Simulation summary

PET-OMAD-S (machine-learned potential) predicts that TaVN2 (P3m1, #156) has a Voigt–Reuss–Hill shear modulus of 53.34 GPa, an E_VRH of 149.0 GPa, an elastic constant C11 of 334.8 GPa, an elastic constant C12 of 246.4 GPa, an elastic constant C13 of 157.5 GPa and an elastic constant C33 of 377.6 GPa.

PET-MAD-S 1.6+D3(BJ) (machine-learned potential) predicts that ordered CdSe0.5Te0.5 (P3m1, #156) has a Voigt–Reuss–Hill shear modulus of 8.03 GPa, an E_VRH of 22.69 GPa, an elastic constant C11 of 57.78 GPa, an elastic constant C12 of 36.60 GPa, an elastic constant C13 of 32.19 GPa and an elastic constant C33 of 72.15 GPa.

PET-OMAD-S (machine-learned potential) predicts that CaZrCd4Sb4 (P2/m, #10) (remark: doubtful: it relaxed to a cell whose proportions differ from the given one's by over 8%) has a Voigt–Reuss–Hill shear modulus of 11.35 GPa and an E_VRH of 31.77 GPa.

PET-OMat-S (machine-learned potential) gives CoPdGeSi (P4mm) a Voigt–Reuss–Hill shear modulus of 50.20 GPa, an E_VRH of 136.0 GPa, a Poisson's ratio (Voigt–Reuss–Hill average) of 0.355, a longitudinal sound velocity vl (polycrystalline) of 5.261 km s⁻¹, an aggregate shear-wave velocity VS of 2.495 km s⁻¹ and an elastic Debye temperature θD of 349.3 K.

PET-OMat-S+D3(BJ) (machine-learned potential) gives ordered InAs0.5Sb0.5 (P3m1, #156) a Voigt–Reuss–Hill shear modulus of 17.94 GPa, an E_VRH of 47.54 GPa, an elastic constant C11 of 73.53 GPa, an elastic constant C12 of 32.89 GPa, an elastic constant C13 of 27.61 GPa and an elastic constant C33 of 84.29 GPa.

LDA predicts that Ga3AsSb2 (I-4m2, #119) (fixed In3AsSb2 cell) (remark: doubtful) has a Voigt–Reuss–Hill shear modulus of 23.87 GPa, an E_VRH of 50.74 GPa, an elastic constant C11 of 52.02 GPa, an elastic constant C12 of 0.36 GPa, an elastic constant C13 of 5.45 GPa and an elastic constant C33 of 47.51 GPa.

MACE-MPA-0 (machine-learned potential) gives Pd3Ag (I4/mmm, #139) a Voigt–Reuss–Hill shear modulus of 42.55 GPa, an E_VRH of 114.8 GPa, an elastic constant C11 of 154.0 GPa, an elastic constant C12 of 116.4 GPa, an elastic constant C13 of 110.0 GPa and an elastic constant C33 of 160.2 GPa.

SevenNet-0 (machine-learned potential) gives PbSi2N4 (I-42d, #122) a Voigt–Reuss–Hill shear modulus of 56.45 GPa, an E_VRH of 150.6 GPa, an elastic constant C11 of 221.7 GPa, an elastic constant C12 of 109.7 GPa, an elastic constant C13 of 134.2 GPa and an elastic constant C33 of 169.3 GPa.

GGA-PBE gives Sr3Mg3N4 (P2/m, #10) a Voigt–Reuss–Hill shear modulus of 32.21 GPa, an E_VRH of 83.32 GPa, a Poisson's ratio (Voigt–Reuss–Hill average) of 0.294, a longitudinal sound velocity vl (polycrystalline) of 5.622 km s⁻¹, an aggregate shear-wave velocity VS of 3.039 km s⁻¹ and an elastic Debye temperature θD of 380.7 K.

Experimentally, GaAs (F-43m) has a shear modulus of 46.6 GPa, a Young's modulus of 123 GPa, a C11 of 118.8 GPa (single crystal, 293 K, ultrasonic), a C12 of 53.5 GPa (293 K) and a C44 of 59.4 GPa (zincblende, single crystal, pure). PBE+rVV10L gives cubic gallium monoarsenide a Voigt–Reuss–Hill shear modulus of 40.46 GPa, an E_VRH of 100.2 GPa, an elastic constant C11 of 101.6 GPa, an elastic constant C12 of 44.95 GPa and an elastic constant C44 of 51.35 GPa.

Experimentally, Ag (Fm-3m) has a shear modulus of 28 GPa (approximate), a Young's modulus of 76 GPa (fcc, 293 K), a C11 of 124 GPa (fcc, 298 K), a C12 of 89.7 GPa (single crystal, 293 K, isothermal) and a C44 of 46 GPa (cubic, single crystal, 298 K). EAM (force field) gives Ag (Fm-3m) a Voigt–Reuss–Hill shear modulus of 29.84 GPa, an E_VRH of 81.70 GPa, an elastic constant C11 of 124.7 GPa, an elastic constant C12 of 93.78 GPa and an elastic constant C44 of 46.24 GPa.

LDA predicts that In3P2As (Imm2, #44) has a Voigt–Reuss–Hill shear modulus of 31.87 GPa and an E_VRH of 82.56 GPa.

EAM (force field) predicts that PtAgCuAl (Pmmm) (remark: doubtful: it relaxed to a cell whose proportions differ from the given one's by over 8%) has a Voigt–Reuss–Hill shear modulus of 52.48 GPa, an E_VRH of 140.2 GPa, a Poisson's ratio (Voigt–Reuss–Hill average) of 0.336, a longitudinal sound velocity vl (polycrystalline) of 4.357 km s⁻¹, an aggregate shear-wave velocity VS of 2.167 km s⁻¹ and an elastic Debye temperature θD of 296.1 K.

PET-MAD-S 1.6 (machine-learned potential) gives VReIrPt (Pmm2) a Voigt–Reuss–Hill shear modulus of 133.5 GPa, an E_VRH of 341.4 GPa, a Poisson's ratio (Voigt–Reuss–Hill average) of 0.279, a longitudinal sound velocity vl (polycrystalline) of 4.870 km s⁻¹, an aggregate shear-wave velocity VS of 2.698 km s⁻¹ and an elastic Debye temperature θD of 370.1 K.

Measurements on AgGaS2 (I-42d) find a shear modulus of 19 GPa, a Young's modulus of 52 GPa, a C11 of 87.9 GPa (tetragonal, single crystal, 298 K), a C12 of 56 GPa (average of published measurements), a C13 of 59.2 GPa (chalcopyrite, Brillouin scattering) and a C33 of 75.8 GPa (chalcopyrite, Brillouin scattering). MACE-MPA-0 (machine-learned potential) gives tetragonal silver gallium disulfide a Voigt–Reuss–Hill shear modulus of 18.83 GPa, an E_VRH of 50.88 GPa, an elastic constant C11 of 72.75 GPa, an elastic constant C12 of 52.75 GPa, an elastic constant C13 of 49.29 GPa and an elastic constant C33 of 66.54 GPa.

PET-OMat-S (machine-learned potential) predicts that TaSi4C5 (R3m, #160) has a Voigt–Reuss–Hill shear modulus of 118.4 GPa, an E_VRH of 297.1 GPa, an elastic constant C11 of 412.5 GPa, an elastic constant C12 of 104.2 GPa, an elastic constant C13 of 78.61 GPa and an elastic constant C33 of 466.1 GPa.